Computed values

Within HSE12s, ErLa2O4Cl (space group P4/mmm) (remark: not the ground state) is found to have a maximum site-projected spin moment of 2.989 μB.
Within HISS, CoC4N2H4I2 (space group Cmmm) is found to have a maximum site-projected spin moment of 0.882 μB.
zircon gadolinium orthovanadate (-2.4% uniaxial strain along [001]) was studied in GGA-PBEsol, where its maximum site-projected spin moment equals 6.783 μB, its E_strained − E_unstrained equals 6.961 meV per atom and its uniaxial stress (tension positive) equals -6.797 GPa.
Within r2SCAN+rVV10, calcite-type ferric borate (space group R-3c) (+1% uniaxial strain along [0001]) is found to have a maximum site-projected spin moment of 4.110 μB. As measured, unstrained FeBO3 (R-3c) has an ordered moment of 4.7 μB (for Fe, at 77 K).
Within mTASK, Cs2FeBrF6 (space group I4/mmm) (spins alternating (110) planes) is found to have a maximum site-projected spin moment of 4.382 μB.
LuCoGaO4 (space group Cm) (at 12 GPa) was studied in optPBE-vdW, where its maximum site-projected spin moment equals 2.375 μB.
Within r²SCAN, MnAu2Sn (space group Fm-3m) is found to have a maximum site-projected spin moment of 4.221 μB.
Within PBEsol+SOC, Rb2UBr6 (space group Fm-3m) (+4.5% biaxial strain in the (001) plane) is found to have a maximum site-projected spin moment of 1.659 μB and a magnitude of the largest atomic orbital magnetic moment of 3.396 μB.